Task: estimate the PET-OMAD-S (machine-learned potential) result for Zr4Mo4Al3Ga in Amm2.
Answer: mean atomic volume 17.7 Å3/atom

Experiment gives RhSn2 (I4/mcm) a volume of 19.25 Å³/atom (diffraction).
Q: What does LDA give for RhSn$_{2}$ in Fm-3m, no. 225?
A: The mean atomic volume is 20.6 Å3/atom.

Task: estimate the PBEsol+U result for CsFeF$_{6}$ in R-3m, no. 166.
Answer: mean atomic volume 17.1 Å3/atom

As measured, unstrained SiO2 (C2221) has a volume of 15.08 Å³/atom (diffraction).
Q: What does PET-MAD-S 1.6 (machine-learned potential) give for SiO2 in C2221 (+4.5% uniaxial strain along [001]) (remark: doubtful: the cell's symmetry or starting geometry may have kept it from a lower structure)?
A: The mean atomic volume is 15.6 Å3/atom.

As measured, CdO (Fm-3m) has a volume of 12.95 Å³/atom (diffraction).
Q: What does HSE06 give for CdO in P63mc?
A: The mean atomic volume is 16.3 Å3/atom.

Q: What does optPBE-vdW give for Ti$_{2}$Zr$_{2}$N in P4/mmm, no. 123?
A: The mean atomic volume is 16.6 Å3/atom.

Task: estimate the HISS result for Ta5Cu in Cmmm.
Answer: mean atomic volume 17.1 Å3/atom

Q: What does r²SCAN give for ordered InAs$_{0.8}$Sb$_{0.2}$ in Imm2, no. 44?
A: The mean atomic volume is 29.8 Å3/atom.

Q: What does r²SCAN give for ScZr$_{4}$TaSi$_{4}$ in P4/m, no. 83?
A: The mean atomic volume is 18.2 Å3/atom.

In the lab, AlPO4 (P3221) shows a volume of 12.88 Å³/atom (298 K, diffraction).
Q: What does r²SCAN give for AlPO$_{4}$ in P2$_{1}$, no. 4?
A: The mean atomic volume is 15.3 Å3/atom.

Q: What does WC give for Au$_{2}$AgZn in P4/mmm, no. 123 (at 12 GPa)?
A: The mean atomic volume is 15.2 Å3/atom.

Task: estimate the PBEsol result for CrMn$_{2}$Ni in Fm-3m, no. 225 (remark: doubtful).
Answer: mean atomic volume 11.2 Å3/atom